compound; symmetry; system; theory; remark; result; experimental value
cubic TaIrSi; F-43m; under biaxial strain of -2.25% in the (001) plane; BLYP; -; theoretical direct band gap 1.140 eV; -
AgCuHgSnS4; I-4; -; MACE-MPA-0 (machine-learned potential); -; incompressibility 53 GPa; -
monoclinic Sr6Bi3IBr2; C2/m; under biaxial strain of +4.5% in the (001) plane; hybrid DFT (HSE06); -; "a-axis lattice constant 8.844 Å; b lattice parameter 15.31 Å; cell length c 7.847 Å; D_calc 4.855 g/cm³; mean nearest-neighbour distance 3.391 Å; d_min(Sr–first shell) 3.322 Å"; -
cubic Fe3Ge; Fm-3m; under biaxial strain of +3% in the (110) plane; HISS; doubtful: the cells may be in different spin or electronic states, so their differences needn't come from the stated change; "electronic density of states near the Fermi level (within about 0.2 eV) 0.314 states/eV per atom; spin polarization near the Fermi level -34.16 %; largest local spin magnetic moment μ_spin 3.028 μB; elastic strain energy -100.4 meV per atom; mean in-plane normal stress in the tension-positive convention 1.976 GPa"; unstrained Fe3Ge (Pm-3m): ordered moment = 2.2 μB (for Fe, by magnetisation measurements)
orthorhombic ScInO3; Pmn2_1; -; DFT (r2SCAN); -; ω_max(Γ) of the simulation cell 642.1 cm^-1; -
La4O4TeS; Cmmm; -; hybrid DFT (HSE06); -; "isotropic aggregate VS 2.155 km/s; θD from elastic constants 260.3 K"; -
rhombohedral La2BCl; R-3m; -; DFT (r2SCAN); -; theoretical Eg 0.00 eV; -
Pt3B2; R-3c; -; HISS+SOC; -; electronic density of states near the Fermi level (within about 0.2 eV) 0.108 states/eV per atom; -
tetragonal Cs2K2OAt2; I4/mmm; -; SG4; doubtful; hole eff. mass (directional harmonic avg.) 2.369 m_0; -
monoclinic PbHgSTe; Cm; -; PET-MAD-S 1.6 (machine-learned potential); without LO-TO splitting; highest Γ-point phonon frequency 305 cm^-1; -
tetragonal TiPtPd2; P4/mmm; -; DFT (r2SCAN); -; bulk resistivity at room temperature 11.2 μΩ·cm; -
Ag2SnSTe2; P3m1; -; hybrid DFT (HSE06); -; ΔHf -0.10 eV/atom; -
MgHg3Te4; P-43m; -; hybrid DFT (HSE06); -; theoretical direct band gap 0.714 eV; -
orthorhombic MgLaScZrO; Pmmm; -; DFT (r2SCAN); -; "electronic density of states near the Fermi level (within about 0.4 eV) 0.732 states/eV per atom; ω_max(Γ) of the simulation cell 416.4 cm^-1"; -
tetragonal LiCu2SbS4; I-42m; -; hybrid DFT (HSE06); doubtful: it includes the strain energy of another functional's geometry; ΔHf -0.52 eV/atom; -
ZrWCoSi2; I-4m2; -3% biaxial strain in the (110) plane; DFT (r2SCAN); -; magnetic moment 0.38 μ_B/atom; -